Simulation summary

| formula | symmetry | case | functional | calculated lowest direct bandgap [eV] | lab value |
|---|---|---|---|---|---|
| MgSnS₃ | P1, triclinic | lattice fixed to that of MgTiS₃ | AM05 | 0.941 | - |
| CdF2 | P3121 | - | HSE06@PBE | 4.310 | CdF2 (Fm-3m): smallest direct gap = 8.4 eV |
| NaNbS₂ | P6₃/mmc, hexagonal | - | HSE06@PBE | 1.898 | - |
| zinc-blende indium(III) phosphide | - | - | AM05 | 0.701 | band gap = 1.42 eV (zincblende, 0 K) |
| Sr₃HfZr₂O₉ | P4/mmm, tetragonal | - | HSE06@PBE | 5.610 | - |
| In2AlP2As | Imm2 | - | GLLB-SC | 2.062 | - |
| BaSrZr₂O₆ | P4/mmm, tetragonal | - | B3LYP | 5.433 | - |
| InBN2 | Pmmn | - | r²SCAN | 0.874 | - |